When wurtzite AlSb is calculated with GW (G0W0@PBE), the computed minimum direct band gap is 1.703 eV. As measured, AlSb (F-43m) has a smallest direct gap of 2.39 eV (extrapolated to 0 K).

When GaAlB2N4 (Cm) is calculated with PBE0@PBE, the computed minimum direct band gap is 6.085 eV.

When O₂Sn (C2/m) is calculated with LDA, the computed minimum direct band gap is 0.921 eV. Experiment gives O2Sn (P42/mnm) a band gap of 3.6 eV (300 K, optical).

We ran GW (G0W0@PBE) on ordered Ga₀.₅Al₀.₅N (P3m1) (+3% biaxial strain in the (0001) plane) and found that its computed minimum direct band gap is 3.736 eV.